First-principles data

crystal, space group, system, theory, volume [Å³/atom], experiment
tetragonal digallium triselenide, "I41md, #109", +1.2% biaxial strain in the (001) plane, LDA, 27.5, unstrained Ga2Se3 (Cc): volume = 24.56 Å³/atom (diffraction)
BaSrBeAs2, Cm, -, HSE06, 28.7, -
YGaN2, P3m1, -, PBEsol, 14.6, -
monoclinic MgAg2, "C2/c, #15", -, PBEsol, 17.2, -
rhombohedral AgNi3AuSn, "R3m, #160", -, r²SCAN+rVV10, 14.7, -
tetragonal Hf2ZrCuN, "P4/mmm, #123", -, r2SCAN, 16.7, -
monoclinic ordered Ge0.25Si0.75, "Cc, #9", +3% uniaxial strain along [100], GFN1-xTB (tight binding), 21.1, -
tetragonal LaLuCu2O2Se2, "P4mm, #99", -2.4% uniaxial strain along [100], PET-MAD-S 1.6 (machine-learned potential), 16.8, -
alpha-SnS, Pnma, at 3 GPa, r²SCAN-L, 23.4, SnS (Pnma) at ambient pressure: volume = 24.31 Å³/atom (diffraction)
trigonal Ge3C, "P3m1, #156", -2.4% biaxial strain in the (10-10) plane, r²SCAN+rVV10, 16.6, -
C49 zirconium disilicide, -, -3% biaxial strain in the (001) plane, WC, 15.7, unstrained ZrSi2 (Cmcm): volume = 16.71 Å³/atom (diffraction)
rhombohedral ordered W0.5Mo0.5O3, "R3m, #160", -1% uniaxial strain along [0001], r2SCAN, 14.0, -